1. dialuminum trisulfide (Al$_{2}$S$_{3}$) in Cc: GGA-PBEsol mean electronic relative permittivity 5.173, long-wavelength refractive index (mean over directions) 2.274
2. BiTa$_{5}$ in Cmmm: GGA-PBEsol calculated band gap 0.00 eV
3. Fr4AuBr3 in Cmmm: MS0 calculated smallest direct gap 3.657 eV
4. Ag$_{2}$K$_{2}$S$_{4}$Ti in C222: HSE12s+SOC (remark: without LO-TO splitting) highest zone-center phonon 426 cm-1
5. SrAg2PbCl6 in R-3, at 4.5 GPa: PET-OMat-S (machine-learned potential) volume 25.6 Å³/atom
6. Sr4AsBiO in I4mm, on the lattice of Sr4SbBiO: r²SCAN mean distance to the nearest neighbour 2.822 Å, mean distance from the As site to its 9 nearest neighbours 3.418 Å
7. Cd$_{2}$Mg$_{2}$STe$_{3}$ in Cm: HSE06 volume 31.4 Å³/atom
8. Pt$_{4}$Ru in R-3m: r²SCAN+rVV10 density of states within about 0.2 eV of the Fermi level 1.308 states/eV per atom
9. strontium aluminum niobate (Sr$_{2}$AlNbO$_{6}$) in Fm-3m: GGA-PBEsol static dielectric constant 28.1 [experiment: static permittivity = 18.7 (polycrystal, 90 K, capacitance bridge)]
10. CoNiPt$_{2}$Si$_{2}$ in R3m, +0.75% biaxial strain in the (0001) plane: SevenNet-0 (machine-learned potential) (remark: doubtful: it relaxed to a cell whose proportions differ from the given one's by over 8%) energy relative to the unstrained cell 0.963 meV/atom, mean in-plane stress, positive in tension 1.432 GPa
11. Ta2WVC4 in Amm2: GGA-PBEsol elastic Debye temperature 546.0 K
12. CFO$_{3}$Y in P-62m: LDA electron effective mass 1.71 m_e